First-principles data

revPBE run on ZnAl2Se4 (Fd-3m) finished: calculated band gap = 1.33 eV [lab value: ZnAl2Se4 (I-4): band gap 3.52 eV (13 K, optical energy gap)]
r²SCAN run on alpha-MgH2 (P42/mnm) finished: calculated band gap = 4.38 eV
HSE06@PBE run on zinc-blende ZnS (F-43m), -0.75% uniaxial strain along [111] finished: calculated band gap = 3.40 eV [lab value: unstrained ZnS (β, F-43m): band gap 3.54 eV (300 K)]
optB88-vdW run on RuCuAl4 (I422) finished: calculated band gap = 0.00 eV
HSEsol run on copper gallium sulfide (CuGaS₂) (R3̄m, no. 166) finished: calculated band gap = 1.45 eV [lab value: CuGaS2 (chalcopyrite, I-42d): band gap 2.38 eV (298 K)]
GGA-PBEsol run on zinc-blende cadmium telluride (F4̄3m, no. 216), +2.4% uniaxial strain along [110], other dimensions held finished: calculated band gap = 0.53 eV [lab value: unstrained CdTe (cubic, F-43m): band gap 1.44 eV (direct)]
r²SCAN run on potassium tetrafluoropalladate(II) (K₂PdF₄) (P4/mmm, no. 123) finished: calculated band gap = 1.68 eV
revPBE run on ScInN₂ (P4̄m2, no. 115) finished: calculated band gap = 1.42 eV
DFT-LDA run on LuNiSb (F4̄3m, no. 216), on the lattice of TiNiSb finished: calculated band gap = 0.31 eV
GW (G₀W₀@PBE) run on cubic boron arsenide (F4̄3m, no. 216) finished: calculated band gap = 1.78 eV [lab value: band gap 1.81 eV (cubic)]
HSEsol run on graphite (C) (P63/mmc), at 2 GPa finished: calculated band gap = 0.00 eV [lab value: C (graphite, P63/mmc) at ambient pressure: band gap 0.0 eV (0 K)]
PW91 run on δ-AuSn, at 2 GPa finished: calculated band gap = 0.00 eV [lab value: AuSn (B8_1, P63/mmc) at ambient pressure: band gap 0 eV (a metal, no gap)]